| Crystal | Space group | System | Theory | Remark | Electron affinity (EA) [eV] | measured |
|---|---|---|---|---|---|---|
| ordered Ge₀.₅Sn₀.₅O₂ | Cmmm | (010)-oriented surface, 13.1 Å slab | DFT-PBE | - | 6.4 | - |
| zinc oxide | - | (101̄0) surface slab, ≈8-Å-thick layer | PBEsol+D3 | - | 4.9 | - |
| PtCs₂H₃F₃ | Fmm2 | (110)-oriented surface, 9.3 Å slab | DFT (r2SCAN) | - | 2.8 | - |
| BiBaO₂Br | I4mm | (100)-oriented surface, 4.1 Å slab | DFT-PBEsol | - | 2.8 | - |
| Li2TaNbN4 | C2/m | (010) surface, 7.6 Å film | PBE0@PBE | - | 2.9 | - |
| carbon dioxide | P3₂21 | (0001)-oriented surface, 6.1 Å slab | DFT-PBEsol | - | 4.2 | - |
| zinc-blende GaP | F-43m | (110) surface, 11.5 Å film | DFT (LDA) | - | 4.4 | electron affinity = 3.45 eV (single crystal, (110) face, cleaved surface, approximate preliminary value, photoemission) |
| Bi₂Sb₂STe₅ | Pm | two-dimensional crystal, 3 ML | PBE+D3(BJ) | doubtful | 4.9 | - |
| romarchite (tin monoxide) | - | two-dimensional crystal, 3 ML | r2SCAN+rVV10 | - | 3.8 | SnO (P4/nmm): electron affinity = 3.8 eV (printed film about 4 nm thick, UPS) |
| corundum-type In2O3 | R-3c | (0001) surface, 7.3 Å film | DFT-PBE | - | 5.1 | In2O3 (Ia-3): electron affinity = 4.5 eV |
| α-SnSe | Pnma | sheet, 2 layers | HSE06@PBE | doubtful: the step to a band edge, which was taken from another method's bands, may not hold here | 3.4 | SnSe (orthorhombic (GeS-type, Pnma)): electron affinity = 4.03 eV ((100) face, photoemission plus optical absorption) |
| ZnCd₂SeTe₂ | P3m1 | (112̄0)-oriented surface, 4.4 Å slab | WC | - | 3.2 | - |
| In₃AsSb₂ | Imm2 | (010)-oriented surface, 6.8 Å slab | revTPSS | - | 4.4 | - |
| KCaCO3F | P-6m2 | (11-20) surface, 7.7 Å film | DFT (LDA) | - | 2.2 | - |
| rutile-type silica | - | (001)-oriented surface, 8.1 Å slab | DFT-PBE | - | 4.3 | SiO2 (amorphous): electron affinity = 0.9 eV (300 K, approximate) |
| 2H-aluminum nitride | - | (101̄0)-oriented surface, 5.4 Å slab | PBE+D3 | - | 3.1 | AlN (P63mc): electron affinity = 1.9 eV |
| zinc-blende ZnS | F4̄3m | (110)-oriented surface, 3.9 Å slab | DFT (r2SCAN) | - | 3.0 | electron affinity = 3.8 eV ((110) face, photoemission ionisation energy minus band gap) |
| hafnium oxide | - | (100) surface slab, ≈7-Å-thick layer | TPSS | - | 1.9 | - |
| rock-salt cadmium sulfide | - | (001)-oriented surface, 8.1 Å slab | LAK | - | 4.6 | CdS (P63mc): electron affinity = 4.8 eV (single crystal, photoemission) |
| BiSbSeTe₂ | - | neutral antisite Sb on the Bi sublattice (SbBi) (next to 3 Se and 3 Te) in a sheet, supercell size: 20 atoms | HSE06@PBE | doubtful | 4.7 | - |
| GaIn₃Te₂Se₂ | Cm | two-dimensional crystal, 2 ML | hybrid DFT (HSE06) | doubtful | 4.2 | - |
| HfSSe | P3m1 | sheet, 1 layer | DFT (LDA) | - | 5.3 | - |
| magnesium silicon nitride | R3̄m | (112̄0)-oriented surface, 5.7 Å slab | DFT (r2SCAN) | - | 2.1 | - |
| wurtzite silicon carbide | - | (112̄0)-oriented surface, H-capped slab of thickness 7.7 Å | DFT-PBEsol | - | 2.2 | - |